Task: estimate the vdW-DF2 result for α-MoSi2.
Answer: a-axis lattice constant 3.289 Å and length of lattice vector c 8.005 Å
When it is measured, a = 3.2, c = 7.86 Å (C11b).

Q: What does vdW-DF-cx give for sulvanite Cu3S4V [No. 215]?
A: The a-axis lattice constant is 5.330 Å.
As measured, Cu3S4V (P-43m) has a = 5.391 Å (X-ray diffraction).

Q: What does PBE0 give for Nb?
A: The a-axis lattice constant is 3.301 Å.
As measured, it has a = 3.299 Å (298 K).

Task: estimate the PBE0 result for B5CdK3O10 [No. 14] (remark: it relaxed far from the starting structure).
Answer: a-axis lattice constant 7.677 Å, b-axis lattice constant 19.463 Å, length of lattice vector c 8.474 Å and lattice parameter β 119.20 deg

Task: estimate the PBE0 result for half-Heusler HoNiSb.
Answer: a-axis lattice constant 6.282 Å
In the lab, HoNiSb (F-43m) shows a = 6.262 Å (MgAgAs type (half-Heusler)).

Q: What does r²SCAN+D4 give for the cesium thulium zinc telluride CsTmZnTe3 [No. 63]?
A: The a-axis lattice constant is 4.358 Å, the b-axis lattice constant is 16.933 Å and the length of lattice vector c is 11.542 Å.
Measurements on CsTmZnTe3 (Cmcm) find a = 4.347, b = 16.712, c = 11.516 Å (153 K, diffraction, on the paper's own axes).

Q: What does LAK give for orthorhombic GaNdO3?
A: The a-axis lattice constant is 5.576 Å, the b-axis lattice constant is 7.802 Å and the length of lattice vector c is 5.481 Å.
Experiment gives GaNdO3 (Pnma) a = 3.851 Å (perovskite, pseudocubic one-formula cell, on the paper's own axes).

Task: estimate the DFT-PBE result for the Y-Fe compound YFe3 [No. 166].
Answer: a-axis lattice constant 5.088 Å and length of lattice vector c 24.265 Å
When YFe3 (R-3m) is measured, a = 5.133, c = 24.6 Å (PuNi3 type).

Task: estimate the r²SCAN+D4 result for the chromium gallium carbide Cr2GaC [No. 194].
Answer: a-axis lattice constant 2.953 Å and length of lattice vector c 12.424 Å
Measurements on Cr2GaC (P63/mmc) find a = 2.898, c = 12.651 Å (Cr2AlC type).

Q: What does DFT-PBEsol give for zinc-blende BeS [No. 216]?
A: The a-axis lattice constant is 4.843 Å.
Experiment gives BeS (F-43m) a = 4.862 Å (zinc blende).

Q: What does B3LYP give for the manganese tantalum oxide Mn3Ta2O8 [No. 88]?
A: The a-axis lattice constant is 11.381 Å and the length of lattice vector c is 9.901 Å.
Experimentally, it has a = 11.273 Å (tetragonal anion-deficient fluorite-related, 300 K, powder neutron diffraction).

Task: estimate the BLYP result for LiBaF3 [Pm-3m].
Answer: a-axis lattice constant 4.079 Å
As measured, it has a = 3.993 Å (298 K, powder neutron diffraction).